Simulation summary

tetragonal Ga2S3 [I41md] / GW (G0W0@r²SCAN) / computed minimum vertical gap between the valence and conduction bands 4.29 eV / VBM quasiparticle weight Z 0.78 / spectral weight of the quasiparticle peak at the CBM 0.81 / computed energy gap including spin-orbit interaction 4.28 eV / computed smallest direct gap including spin–orbit coupling (SOC) 4.28 eV [experiment: Ga2S3 (Cc): band gap = 3.2 eV; Ga2S3 (monoclinic, Cc): band gap = 3.05 eV (single crystal, 300 K, thermoreflectance)]
orthorhombic La6Sn2Si [Amm2] / r²SCAN / magnetic moment 0.10 Bohr magnetons per atom
Na2V3O7 [P-3] / r²SCAN+U / electron eff. mass (ab plane) 10 m_e / electron effective mass along [001] 12 m_e
triclinic C25H32F6NO2PRu [P1] / r²SCAN+rVV10 / formation energy per atom -0.44 eV atom⁻¹